Simulation summary

Crystal  Symmetry  System  Method  Remark  Result  measured
SrGeTeO₆  P312  -  r2SCAN+rVV10  -  density 5.31 g/cm³; energy above competing phases -55 meV/atom; cohesive energy 4.88 eV/atom  -
Mn₂Ti₃O₈  C2/m  -  r2SCAN  -  net moment 0.00 μB per atom  -
Ba₂CuO₂Br₂  I4/mmm  -  r2SCAN+rVV10  -  net moment 0.00 μB per atom  -
LiGe₃AsTe₅  R3m  -  r2SCAN+rVV10  -  bulk modulus 39 GPa  -
ordered Ga₀.₅Al₀.₅Cl₂ (001)  Pnna  -  band alignment in G0W0 (on r2SCAN's bands)  about 0.7 eV less on a face of like energy  ionisation energy by G0W0 9.02 eV; electron affinity by G0W0 at the most stable face 2.21 eV  -
BiScSe₃  P2₁/m  -  HSE06 with spin-orbit coupling  -  excess of the least direct gap over the band gap by HSE06 with spin-orbit coupling 0.09 eV; narrowing of HSE06's band gap by spin-orbit coupling 0.51 eV  -
Fe2GeO4  Fd-3m  start: HSE06  G0W0 from HSE06  -  band gap by G0W0 from HSE06 2.55 eV; least direct gap within one spin by G0W0 from HSE06 2.57 eV; splitting of the conduction edge between the spins by G0W0 from HSE06 0.00 eV; splitting of the valence edge between the spins by G0W0 from HSE06 0.00 eV  optical gap 2.3 eV (spinel, single crystal, approximate, optical absorption edge)
1T-titanium ditelluride  -  -  rev-vdW-DF2  -  net moment 0.00 μB per atom  -
Fe7Al3  C2/m  (510) surface  RPBE  -  adsorption energy of O by RPBE -0.24 eV  -
Y₂Ni₁₂As₇ (213̄1)  P6̄  ISPIN = 1  r2SCAN  -  surface energy 1.25 J/m²  -
LaRhPdGe₂  P4/nmm  -  r2SCAN  -  density 8.63 g/cm³; energy above competing phases 1 meV/atom; cohesive energy 5.17 eV/atom; states at Fermi level 0.40 per eV per atom  -
BiAlO3  Pcca  (100) surface  r2SCAN+rVV10  -  surface energy 0.82 J/m²  -
ordered Sn₀.₉₃₇₅Ge₀.₀₆₂₅H₄  P1  -  HSE06  -  calculated band gap 6.10 eV  -
ordered Hg₀.₂₅Cd₀.₇₅Se  P4̄m2  -  PBEsol  -  bulk modulus 52 GPa  -
Mg₂Pd₄CdTl  Pbam  -  r2SCAN  -  volume 16.9 Å³ per atom  -
Cu₄GeS₄  P2₁/c  -  HSE06  -  volume 18.1 Å³ per atom  -
Nb₂Co₃Ge (101̄2)  P6₃/mmc  ISPIN = 1  PBEsol  -  surface energy 2.65 J/m²  -
Fe₅Al₆ (001)  I4/mmm  -  r2SCAN  -  work function 3.45 eV  -
Zr₂Ta₃Ga₂Ge₂  P2₁/c  -  r2SCAN  -  calculated band gap 0.00 eV  -
strontium orthoplumbate  Pbam  -  G0W0 from r2SCAN  -  calculated band gap by G0W0 3.01 eV  band gap 1.75 eV (orthorhombic Pbam, powder, 300 K, UV-Vis diffuse reflectance)
Pr₂Co₂Al (011)  Immm  ISPIN = 1  PBEsol  -  surface energy 1.26 J/m²  -
Ca₃MgO  Pm3̄m  -  r2SCAN+rVV10  -  density 2.21 g/cm³; energy above competing phases 85 meV/atom; cohesive energy 3.53 eV/atom; states at Fermi level 0.52 per eV per atom  -
NdSbSe  Pnma  -  r2SCAN  -  volume 27.2 Å³ per atom  -
CaV3O8  P21/m  (10-2) surface  r2SCAN+U  -  surface energy 0.60 J/m²  -